CaYB2S6 [R-3], pressurized to 0.5 GPa; GGA-PBEsol; calculated E_g 0.00 eV
GeH3Cl [Cmc21], at 1 GPa; HSE06+D3; calculated direct gap E_g,dir 6.185 eV
AgLaO2 [R-3m]; BLYP; V/N 20.7 Å^3/atom
Co3Pt2Si5 [P4/mmm]; r²SCAN+rVV10; density of electronic states g(E) within roughly 0.2 eV on either side of the Fermi level 0.624 states/eV per atom
CBr3F3Ge [C2/m], at the lattice parameters of CCl3F3Ge; rVV10; average electron effective mass 1.34 m₀
Y2NiAl4Si2 [I4/mmm]; GGA-PBEsol; density of electronic states g(E) within roughly 0.2 eV on either side of the Fermi level 0.350 states/eV per atom
SO4 [C2/c]; rVV10 (remark: doubtful); V/N 14.1 Å^3/atom [observed: SO4 (F-43m): volume 17.67 Å³/atom (diffraction)]
W2Ti3Hf2N7 [R3m]; PET-OMat-S (machine-learned potential); G_H 116.4 GPa; Hill-averaged Young's modulus 307.4 GPa; elastic stiffness coefficient c11 424.5 GPa; elastic stiffness coefficient c12 189.9 GPa; elastic stiffness coefficient c13 239.2 GPa; elastic stiffness coefficient c33 386.9 GPa
Ti8N [P42/mnm]; HISS; density of electronic states g(E) within roughly 0.4 eV on either side of the Fermi level 0.791 states/eV per atom
orthorhombic lanthanum tantalate; HLE17; average electron effective mass 5.64 m₀
Ti3PtS6Se2 [P3m1]; r²SCAN+D3(BJ); V/N 20.2 Å^3/atom
CdHgSTe [P3m1], (11-20) biaxial strain, ε_∥ = +1.5%, ε_⊥ = 0; PET-MAD-S 1.6 (machine-learned potential) (remark: without LO-TO splitting); highest Γ-point phonon frequency 225 cm-1
Sn2SSeTe2 [P3m1]; rev-vdW-DF2; heat of formation -0.10 eV atom⁻¹
2H-SnS2 [P-3m1], +2.4% shear strain between [1-100] and [11-20]; rev-vdW-DF2; reciprocal of the direction-averaged inverse hole effective mass 0.810 m₀; strain energy 1.841 meV/atom; τ 1.069 GPa
TiSHI [R3m]; SevenNet-l3i5+D3(BJ) (machine-learned potential); lowest q = 0 optical phonon frequency ν_opt (minus sign if imaginary) 136.1 cm-1
Al4As3Sb [R3m], -2% uniaxial strain along [0001]; N12; V/N 23.5 Å^3/atom
W2TiSe6 [P-6m2], at the lattice parameters of W2TiS6; HSE06 hybrid DFT; density of electronic states g(E) within roughly 0.2 eV on either side of the Fermi level 0.075 states/eV per atom
Mg4Cd3Se5Te2 [R3m]; SevenNet-l3i5 (machine-learned potential) (remark: without LO-TO splitting); highest Γ-point phonon frequency 256 cm-1
MnCo2Pb [Fm-3m]; DFT-LDA; total magnetic moment per atom 1.26 μB/atom
In5N3Sb2 [R3m]; MACE-MPA-0 (machine-learned potential) (remark: without LO-TO splitting); highest Γ-point phonon frequency 537 cm-1
PdGeS [Pca21], biaxial ε_∥ = +1.5%, (010) plane; HSE06 hybrid DFT; V/N 17.4 Å^3/atom
ScICl [P1], +1.5% biaxial strain in the (001) plane; rev-vdW-DF2; strain energy 2.234 meV/atom; avg. in-plane stress (+ = tension) 0.851 GPa
MnNi6Sn [P4/mmm]; SevenNet-l3i5 (machine-learned potential); lowest q = 0 optical phonon frequency ν_opt (minus sign if imaginary) 100.4 cm-1
Cu3Sb [Pm-3m]; r2SCAN meta-GGA; V/N 14.5 Å^3/atom
Ta2HfSiC4 [P3m1]; GGA-PBEsol; elastic stiffness coefficient c33 173.8 GPa; elastic stiffness coefficient c44 79.08 GPa; ν (Hill average) 0.369; longitudinal sound velocity v_l (polycrystalline) 5.123 km/s; polycrystalline shear wave velocity 2.336 km/s; Debye temperature (elastic) 330.9 K
BaSiAs2O8 [C2/m]; BEEF-vdW; calculated E_g 3.77 eV
lanthanum cobaltite [Imma]; PBEsol+SOC; density of electronic states g(E) within roughly 0.2 eV on either side of the Fermi level 0.721 states/eV per atom; maximum site-projected spin moment 0.926 μ_B; largest single-atom μ_orb (magnitude) 0.082 μ_B
BaY2Se3 [P-3m1], P3m1 order with 17% unlike pairs; r2SCAN meta-GGA; density ρ 5.591 g/cc; avg. NN distance r_NN 2.981 Å; unit-cell parameter a 4.237 Å; cell length c 21.09 Å
MnRh2In [P4/mmm], biaxial ε_∥ = -2%, (001) plane; PBEsol+DMFT; maximum PM-phase persistent d-shell moment 3.966 μ_B; maximum equal-time d-shell moment 4.072 μ_B
SrIn2O4 [Ama2], +0.75% biaxial strain in the (001) plane; HSE06 hybrid DFT; calculated E_g 2.83 eV [observed: SrIn2O4 (Pnma): optical gap 3.8 eV (from a Tauc plot, at an unstated temperature, by diffuse reflectance, on a powder)]
NbCrPt6 [P-6m2]; HSE06 hybrid DFT; V/N 15.3 Å^3/atom
C4H12Br4FeP [F-43m], pressurized to 2 GPa; CHGNet 0.3.0+D3(BJ) (machine-learned potential); V/N 12.4 Å^3/atom